Experimentally, RbLaS2 (R-3m) has a volume of 30.54 Å³/atom (293 K, diffraction). hexagonal RbLaS₂ [P6₃/mmc] was studied in hybrid DFT (HSE06), where its volume equals 30.8 Å3/atom.
Within N12-SX, Sc5CuSe6S2 [R3m] (+1% biaxial strain in the (0001) plane) is found to have a calculated minimum direct band gap of 1.865 eV.
rhombohedral Ni₃Te₄ [R-3m] (at 5 GPa) was studied in r2SCAN-L, where its electronic DOS in a window of about ±0.2 eV centered on the Fermi energy equals 0.690 states/eV per atom.
Within MACE-MPA-0 (machine-learned potential), monoclinic ordered Ga₀.₅Al₀.₅N [Cm] (+1.5% biaxial strain in the (100) plane) is found to have a volume of 11.5 Å3/atom.
Within hybrid DFT (HSE06), HfV2SiC4 [P3m1] (at 4 GPa) is found to have a calculated band gap of 0.00 eV.
cubic HgSe [I-43m] was studied in DFT (LDA), where its electronic DOS in a window of about ±0.2 eV centered on the Fermi energy equals 0.127 states/eV per atom.
Sc5AgSe8 [I-4] was studied in SCAN0, where its calculated band gap equals 2.32 eV.
Within hybrid DFT (HSE06), cubic Sr₂BiTaO₆ [Fm-3m] is found to have a calculated band gap of 3.33 eV.
Within N12, trigonal RbIrSbO₆ [P312] (+1.8% shear strain between [11-20] and [0001]) is found to have an electronic DOS in a window of about ±0.2 eV centered on the Fermi energy of 0.434 states/eV per atom, a near-EF spin polarization of 48.89 %, a highest spin moment of any atom of 1.254 μB, a strain-induced change in total energy of 0.185 meV/atom and a shear stress σs of 0.202 GPa.
AlIn3Ga4As6Sb2 [Pm] (on the lattice of AlIn3Ga4P6Sb2) was studied in DFT (r2SCAN), where its nearest-neighbor distance averaged over all atoms equals 2.469 Å and its average distance from the As site to its 4 nearest neighbors equals 2.500 Å.
K2ZrTiO6 [Cm] (-0.8% uniaxial strain along [100]) was studied in DFT (r2SCAN) (remark: doubtful), where its mh* (harmonic average over directions) equals 4.703 m0.
Within hybrid DFT (HSE06), rhombohedral La₄Te₃ [R-3m] is found to have a calculated band gap of 0.00 eV.
trigonal Ba₂Li₆In [P-3m1] was studied in PET-OMat-S (machine-learned potential), where its bulk modulus B equals 15 GPa.
monoclinic TiNbGe₂Si₂ [C2] (-0.8% uniaxial strain along [010]) was studied in optB88-vdW, where its electronic DOS in a window of about ±0.2 eV centered on the Fermi energy equals 0.338 states/eV per atom, its strain-induced change in total energy equals 0.631 meV/atom and its tension-positive uniaxial stress equals -1.746 GPa.
Within DFT (r2SCAN), Zr8Ir5RhMn2 [Cm] is found to have an electronic DOS in a window of about ±0.4 eV centered on the Fermi energy of 0.684 states/eV per atom, a near-EF spin polarization of -5.80 % and a highest spin moment of any atom of 3.684 μB.
Within BEEF-vdW, tetragonal Mn₂IrNi₃Ga₂ [P-4m2] is found to have an enthalpy of formation of -0.33 eV/atom.
Within hybrid DFT (HSE06), rhombohedral CoIn₂SiO₆ [R3] (on the lattice of CoIn2GeO6) is found to have a net spin moment of 0.30 Bohr magnetons per atom.
Within MACE-MPA-0 (machine-learned potential), tetragonal Cs₃NbO₈ [I-42m] is found to have a c44 of 11.39 GPa, a Hill-averaged Poisson ratio of 0.326, a longitudinal wave velocity of the polycrystalline aggregate of 3.340 km s⁻¹, a transverse acoustic velocity vT in polycrystalline form of 1.699 km s⁻¹ and a Debye temperature from elastic constants of 208.8 K.
rhombohedral AgNbN₂ [R-3m] was studied in PBEsol0, where its calculated band gap equals 2.24 eV.
monoclinic CdSiO₃ [P2₁/c] (+2% uniaxial strain along [010], other dimensions held) was studied in DFT-PBEsol, where its effective mass of electrons equals 0.37 m0.
Within DFT (r2SCAN), rhombohedral Zr₃Si₄C₇ [R3m] is found to have a mh* (harmonic average over directions) of 1.688 m0.
orthorhombic Fe₂PtPd₃Ni₂ [Pmmm] was studied in DFT-PBEsol, where its net spin moment equals 1.14 Bohr magnetons per atom.
Within hybrid DFT (HSE06), cubic Cs₂PbHgCl₆ [Fm-3m] is found to have an effective mass of electrons of 0.29 m0.
hexagonal CuAg₆Sn₂ [P-62m] was studied in DFT (r2SCAN), where its enthalpy of formation equals 0.10 eV/atom.
NaNCO [R3m] was studied in DFT (LDA), where its effective mass of electrons equals 0.65 m0.
CdGeI4 [C2/m] (at 8 GPa) was studied in rMGGAC, where its calculated minimum direct band gap equals 2.364 eV.
monoclinic Ag₄Hf₂Se₅S [Pm] was studied in DFT (r2SCAN), where its effective mass of electrons equals 0.55 m0.
orthorhombic InBiO₄ [Cmcm] was studied in PET-OMat-S (machine-learned potential), where its volume equals 16.2 Å3/atom.
Within rVV10, monoclinic C₁₈H₁₉I₂FeN₆O₃S₂ [Cc] is found to have a mean first-shell distance ⟨R⟩ for the I site of 2.119 Å.
orthorhombic MnRhGa [Pnma] was studied in DFT-PBEsol (remark: not the ground state), where its enthalpy of formation equals -0.36 eV/atom.
Within hybrid DFT (HSE06), orthorhombic perovskite SrZrO₃ [Pnma] (+1% biaxial strain in the (100) plane) is found to have an effective mass of electrons of 0.64 m0.
Within r2SCAN+rVV10, orthorhombic RuCo₂NiIrAl₅ [Amm2] is found to have a volume of 12.2 Å3/atom.